LaRuMnSi2 [I-4m2] was studied in HSE12s, where its calculated energy gap equals 0.0 eV.
Within r2SCAN, Mg2Sc2O5 [P63/mmc] is found to have an enthalpy of formation of -3.4 eV atom⁻¹.
Within PBEsol, Ta3ZrC4 [C2/m, no. 12] (under uniaxial strain of +1.6% in the [100] direction) is found to have a V/N of 11 Å3/atom.
Tl2BeGeTe4 [I-42m, no. 121] (I-42m configuration, 33% heteroatomic pairs) was studied in PBEsol+D3(BJ) (remark: doubtful: it includes the strain energy of another functional's geometry), where its relative energy vs. the I-42m ordering with 100% heteroatomic pairs equals 26.50 meV atom⁻¹.
Within r2SCAN, Sn4AgAu2 [R-3m, no. 166] (P = 1.5 GPa) is found to have a lattice parameter a of 4.521 Å, a lattice constant c of 27.98 Å, a calculated density of 9.824 g/cm³, an average distance from each atom to its closest neighbor of 2.809 Å, a shortest Ag–neighbor distance in the first coordination shell of 2.775 Å and a longest Ag bond length in the first coordination shell of 2.930 Å.
Within WC, Sn2In3Ni4Sb [P3m1, no. 156] is found to have a density of states within about 0.2 eV of the Fermi energy of 0.396 states/eV per atom.
Within PBEsol, K2AgAuO2 [C2/m] is found to have a Debye temperature derived from elastic moduli of 140.1 K.
Within PBEsol, NaRb4I5 [Immm, no. 71] is found to have a softest optical mode frequency at q = 0 (negative if unstable) of -46.04 cm⁻¹.
PbGa5Sr5 [P-6m2, no. 187] was studied in r2SCAN+rVV10, where its density of states within about 0.4 eV of the Fermi energy equals 0.340 states/eV per atom.
MnMg6As2 [P-62m, no. 189] (under uniaxial strain of +1.5% in the [0001] direction, other dimensions fixed) was studied in TM, where its density of states within about 0.2 eV of the Fermi energy equals 0.524 states/eV per atom, its spin polarization near E_F equals -57.26 %, its largest local spin magnetic moment μ_spin equals 3.646 Bohr magnetons, its ΔE vs. the undeformed cell equals 1.071 meV atom⁻¹ and its longitudinal stress in uniaxial tension (+) or compression (−) equals 1.095 GPa.
Within mBEEF, SnC6Si [Amm2] (-1% uniaxial strain along [010]) (remark: doubtful: the k-mesh, or the interpolation on it, may be too coarse) is found to have a reflectance (589 nm) of 16.64 %, an index of refraction at 589 nm of 1.581 and a k (589 nm) of 0.962.
LaAuSe [P4/nmm] was studied in PBEsol, where its V/N equals 26 Å3/atom.
Within r2SCAN, post-perovskite magnesium metagermanate (under biaxial strain of -1% in the (100) plane) is found to have a V/N of 9 Å3/atom. When unstrained MgGeO3 (C2/c) is measured, the volume is 10.88 Å³/atom (293 K, diffraction).
Ta3HfBe8 [Fmmm, no. 69] was studied in PBEsol, where its enthalpy of formation equals -0.2 eV atom⁻¹.
SrCsH3 [Pm-3m, no. 221] (under uniaxial strain of +1% in the [001] direction) was studied in PBEsol, where its ΔE vs. the undeformed cell equals 0.258 meV atom⁻¹ and its longitudinal stress in uniaxial tension (+) or compression (−) equals 0.448 GPa.
Within r2SCAN+D3(BJ), SrAg4Ge3 [P4/mmm] is found to have an enthalpy of formation of -0.1 eV atom⁻¹.